compound, symmetry, case, method, remark, V/N [A^3/atom], expt.
Si2CP4, Aea2, -, PBEsol, -, 20, -
PdNbSi, "Pnma, no. 62", +2% (001) biaxial strain, PBEsol, -, 15, -
RbFr₃BrCl₃, "Amm2, no. 38", -, mBEEF, -, 46, -
AlRuSc₂O₆, "R3̄, no. 148", -, r²SCAN, -, 11, -
Ni₂VSi, "P2₁/m, no. 11", external pressure of 20 GPa, MS2, -, 11, -
NiCo₃Rh₈Mo₄, "Cm, no. 8", +2% (010) biaxial strain, MACE-MPA-0 (machine-learned potential), -, 14, -
Pb₂CsF₅, "I4/mmm, no. 139", -, vdW-DF3-opt2, -, 19, -
NiW₄, "I4/m, no. 87", -3% (001) biaxial strain, MEAM (force field), doubtful: it relaxed to a cell whose proportions differ from the given one's by over 8%, 14, -
Ni₂Co₃, "P4/mmm, no. 123", +2.25% (110) biaxial strain, MEAM (force field), -, 11, -
ordered Ga₀.₂Al₀.₈P₀.₄Sb₀.₅As₀.₁, "C2, no. 5", -1% (001) biaxial strain, r²SCAN, -, 25, -
ordered Rb₀.₅Li₀.₅O₃, "C2/m, no. 12", -, r²SCAN, -, 14, -
Mn6C, P-31m, -, MS-PBEl, -, 10, -
GaScO₃, "Pmn2₁, no. 31", -, PBEsol, -, 11, -
Be₂Cd₅S₆Se, "R3m, no. 160", -, r²SCAN, -, 23, -
MoVTi₃N₅, "R3m, no. 160", -, HSE06, -, 9, -
Rh7In, Fm-3m, -, r²SCAN, -, 14, -
Ga₂Pb₂O₅, "Immm, no. 71", -, r²SCAN, -, 22, -
ordered MoS₀.₄Se₀.₈Te₀.₈, "P3m1, no. 156", -, rev-vdW-DF2, -, 22, -
antiperovskite SnBa₃O, "Pm3̄m, no. 221", -3% (001) biaxial strain, r²SCANh+SOC, -, 31, unstrained SnBa3O (Pm-3m): volume = 32.34 Å³/atom (diffraction)
Ag₅Y₂Si₂, "P4/mmm, no. 123", -, HSE06, -, 20, -
In₃MgIr, "Pm3̄m, no. 221", -, PBEsol, -, 27, -
strontium trisulfide, "Aea2, no. 41", -1.2% (001) biaxial strain, PBEsol, -, 24, -
ordered Ba₀.₃₇₅Sr₀.₆₂₅TiO₃, "P4/mmm, no. 123", -, r²SCAN, -, 12, -
Sn₂Ni₂VY, "R3m, no. 160", -, PBEsol, -, 18, -
InAlCuAgSe₄, "I4̄, no. 82", -, HSE03, -, 25, -
dry ice (carbon dioxide), -, uniaxially strained by +3% along [110], r²SCAN+D3(BJ), -, 14, "unstrained CO2 (Pa-3): volume = 14.82 Å³/atom (150 K, diffraction)"
Cu₂Pd₇Sr₃, "R3̄m, no. 166", external pressure of 2.5 GPa, HSE06, -, 19, -
Sn₅Te₆, "R3̄m, no. 166", -, rev-vdW-DF2, -, 32, -
Al3Ga2N5, I-4m2, -, PBEsol, -, 11, -
AgPd2Zn, Fm-3m, -, MACE-MPA-0 (machine-learned potential), -, 16, -
COS, R3m, at 0.5 GPa, HSE06+D3, -, 21, -
Fe₈V, "I4/mmm, no. 139", +0.75% (001) biaxial strain, PBEsol, doubtful, 11, -